| Compound | Space group | System | Method | Remark | Result | measured |
|---|---|---|---|---|---|---|
| GeBi4Te7 | P-3m1 | neutral Te monovacancy (site 4 of 4), 36-atom cell | DFT-LDA | - | calculated widest gap near the Fermi level 0.381 eV; calculated gap between filled and empty levels 0.381 eV | undoped GeBi4Te7 (P-3m1): band gap 0.21 eV (powder, temperature dependence of resistivity in the intrinsic region) |
| wurtzite AlP | P63mc | neutral P on the Al site, 48-atom cell | HSE06 hybrid DFT | - | calculated widest gap near the Fermi level 1.308 eV; calculated gap between filled and empty levels 1.082 eV | undoped AlP (F-43m): band gap 2.45 eV (300 K, indirect absorption edge) |
| 2H-MoTe2 | - | - | r2SCAN meta-GGA | - | calculated widest gap near the Fermi level 0.834 eV; calculated gap between filled and empty levels 0.834 eV | band gap 0.83 eV (2H hexagonal) |
| ZnCd3O4 | P-43m | Cu substituting for Zn, 1 in 4 | HSE06 hybrid DFT | - | calculated widest gap near the Fermi level 0.865 eV; calculated gap between filled and empty levels 0.000 eV; net spin moment of the cell 1 μB; largest spin moment on one atom 0.640 μB | undoped ZnCd3O4 (alloy, Fm-3m): optical gap 2.8 eV |
| Na6LiAgS4 | P-1 | - | HSE06@PBE | - | calculated widest gap near the Fermi level 3.446 eV; calculated gap between filled and empty levels 3.446 eV | - |
| AlAs | I-4m2 | neutral Cu interstitial, under +1.5% of biaxial strain in the (001) plane, 32-atom cell | DFT (PBE) | - | calculated widest gap near the Fermi level 1.171 eV; calculated gap between filled and empty levels 0.000 eV | undoped AlAs (cubic, F-43m): band gap 2.16 eV (indirect) |
| HfSSe | P3m1 | Te substituting for Se (site 1 of 3), 1 in 12 | PBE0 | - | calculated widest gap near the Fermi level 1.188 eV; calculated gap between filled and empty levels 1.188 eV | - |
| Mg2SnSiO6 | R3 | Ge substituting for Si, 1 in 7 | HSE06 hybrid DFT | - | calculated widest gap near the Fermi level 5.420 eV; calculated gap between filled and empty levels 5.420 eV | - |
| ice VIII (H2O) | - | - | PBE+D3(BJ) | - | calculated widest gap near the Fermi level 5.365 eV; calculated gap between filled and empty levels 5.365 eV | H2O (ice, P63/mmc): optical gap 7.4 eV (ultraviolet absorption edge) |
| elpasolite-type Cs2AgInF6 | - | O substituting for F, 16.7% O | DFT-LDA | - | calculated widest gap near the Fermi level 1.542 eV; calculated gap between filled and empty levels 0.000 eV | - |
| LaYTa2O8 | P2 | - | PBE0@PBE | - | calculated widest gap near the Fermi level 6.574 eV; calculated gap between filled and empty levels 6.574 eV | - |
| ordered W0.5Mo0.5Se2 | P-6m2 | P substituting for Se (next to 3 Mo), under -1.6% of biaxial strain in the (0001) plane, 1 in 16 | PBE+D3(BJ) | - | calculated widest gap near the Fermi level 0.498 eV; calculated gap between filled and empty levels 0.000 eV | W0.5Mo0.5Se2 (monolayer, P63/mmc): optical gap 1.57 eV (monolayer, 300 K, photoluminescence) |
| In2Al2AsSb3 | Pmm2 | - | DFT (PBEsol) | - | calculated widest gap near the Fermi level 0.301 eV; calculated gap between filled and empty levels 0.301 eV | - |
| Bi3SbTe6 | - | neutral Bi on the Te site (site 2 of 6) in a sheet, 20-atom cell | DFT (PBEsol) | doubtful: the moment doesn't fit the electron count, so bands are partly filled on this k-mesh | calculated widest gap near the Fermi level 0.625 eV; calculated gap between filled and empty levels 0.000 eV | - |
| CdMg4O5 | I-4m2 | N substituting for O (site 3 of 3), 10% N | mBJ | - | calculated widest gap near the Fermi level 3.010 eV; calculated gap between filled and empty levels 3.010 eV | - |
| Ti2NbVO8 | P1 | - | HSE06 hybrid DFT | - | calculated widest gap near the Fermi level 2.078 eV; calculated gap between filled and empty levels 0.810 eV; largest spin moment on one atom 1.345 μB | - |
| HfZr2TiO8 | Cmmm | - | PBE0 | - | calculated widest gap near the Fermi level 4.960 eV; calculated gap between filled and empty levels 4.960 eV | - |
| ordered Cd0.8Hg0.2S | Cm | - | DFT (PBE) | - | calculated widest gap near the Fermi level 0.525 eV; calculated gap between filled and empty levels 0.525 eV | - |
| Sc3Al2N5 | C2/m | - | PBE0 | - | calculated widest gap near the Fermi level 2.274 eV; calculated gap between filled and empty levels 2.274 eV | - |
| WMo3Se2Te6 | Imm2 | P substituting for Se, 1 in 4 | rVV10 | - | calculated widest gap near the Fermi level 0.221 eV; calculated gap between filled and empty levels 0.000 eV | - |
| ordered WS1.5Se0.5 | P3m1 | neutral native S interstitial, 24-atom cell | HSE06@PBE | - | calculated widest gap near the Fermi level 0.780 eV; calculated gap between filled and empty levels 0.780 eV | - |
| Li4AgF5 | C2/m | neutral Li monovacancy (6-fold site), 30-atom cell | DFT (PBEsol) | - | calculated widest gap near the Fermi level 2.964 eV; calculated gap between filled and empty levels 0.000 eV | - |
| ordered W0.5Mo0.5Te2 | P-6m2 | neutral Mo on the W site, 24-atom cell | DFT-LDA | - | calculated widest gap near the Fermi level 0.736 eV; calculated gap between filled and empty levels 0.736 eV | - |
| NaSnP | Cmc21 | S substituting for P, under +1% of biaxial strain in the (10-10) plane (on the ordered crystal's own axes), 1 in 8 | DFT (PBEsol) | - | calculated widest gap near the Fermi level 0.304 eV; calculated gap between filled and empty levels 0.000 eV | undoped NaSnP (P63mc): optical gap 0.95 eV (from a Tauc plot for an indirect gap, at an unstated temperature, by diffuse reflectance) |